Simulation summary

Calculations on K2Si2O5 (Cc) with DFT (LDA) yield a formation energy of -2.83 eV/atom. In the lab, K2Si2O5 (Cc) shows a formation enthalpy of -2508.7 kJ/mol (monoclinic, 298 K). With r2SCAN+rVV10, we obtain for KSbSe$_2$ (P$\bar{1}$, #2) a formation energy of -0.81 eV/atom. With DFT-HSE06, we obtain for potassium tetracyanomercurate (Fd$\bar{3}$m, #227) a formation energy of 0.03 eV/atom. Measurements on it find a formation enthalpy of -32.2 kJ/mol. With LAK, we obtain for bixbyite indium oxide (Ia$\bar{3}$, #206) a formation energy of -1.97 eV/atom. As measured, it has a formation enthalpy of -930.9 kJ/mol, or -1.93 eV/atom (298 K). Calculations on B2 RuHf (Pm$\bar{3}$m, #221) with DFT-r2SCAN yield a formation energy of -0.86 eV/atom. Measurements on it find a formation enthalpy of -184 kJ/mol (by calorimetry). Calculations on orthorhombic sodium tetrafluoroborate with revTPSS yield a formation energy of -2.91 eV/atom. Measurements on it find a formation enthalpy of -1774 kJ/mol, or -3.064 eV/atom (single crystal, 298 K). With revPBE+D3, we obtain for AlB2-type hafnium diboride a formation energy of -1.13 eV/atom. In the lab, it shows a formation enthalpy of -336.6 kJ/mol (hexagonal, 298 K). Calculations on NaI (Fm-3m) with DFT-r2SCAN yield a formation energy of -1.49 eV/atom. As measured, NaI (Fm-3m) has a formation enthalpy of -1.49 eV/atom (298 K).